Calculated properties

Within rSCAN, LaZnCd [P63/mmc] (remark: doubtful: it includes the strain energy of another functional's geometry) is found to have an E_form of -0.37 eV atom⁻¹.

Within PET-MAD-S 1.6 (machine-learned potential), AlIn3NP3 [Cm] (remark: without LO-TO splitting) is found to have a maximum zone-center phonon frequency (no LO-TO splitting) of 644 cm-1.

fluorite-type platinum dialuminide [Fm-3m] (uniaxial strain ε = +2.4% along [111]) was studied in rev-vdW-DF2, where its volume per atom equals 17.6 Å³ per atom. In experiments on unstrained PtAl2 (Fm-3m), the volume is 17.20 Å³/atom (diffraction).

FrScTe2 [P63/mmc] was studied in AM05+SOC, where its reciprocal of the direction-averaged inverse hole effective mass equals 0.291 m_e.

AlFBrI [R3m] was studied in SevenNet-l3i5+D3(BJ) (machine-learned potential), where its lowest optical-branch frequency at the BZ center (negative for an imaginary mode) equals -197.8 cm-1.

Within r2SCAN meta-GGA, sodium tetrachlorozincate [Cmmm] is found to have an E_form of -1.77 eV atom⁻¹.

Rb4STe [R-3m] was studied in PET-OMat-S (machine-learned potential), where its lowest optical-branch frequency at the BZ center (negative for an imaginary mode) equals 40.31 cm-1.

Within HSE06 hybrid DFT, NaGaAs [C2/m] (P = 6 GPa) is found to have a lowest optical-branch frequency at the BZ center (negative for an imaginary mode) of 84.01 cm-1.

Ba2CaF6 [Immm] was studied in r²SCAN+rVV10, where its CBM effective mass equals 0.53 m_e.

TaW2MoN4 [Pmm2] was studied in DFT (PBEsol) (remark: without LO-TO splitting), where its maximum zone-center phonon frequency (no LO-TO splitting) equals 594 cm-1.

Ag2MgSiO4 [C2/m] was studied in DFT (PBEsol) (remark: doubtful), where its reciprocal of the direction-averaged inverse hole effective mass equals 0.938 m_e.

Within DFT (PBEsol), MgCdZnSe3 [P3m1] (remark: doubtful) is found to have a mean high-frequency relative permittivity of 6.633 and a direction-averaged n(0) of 2.575.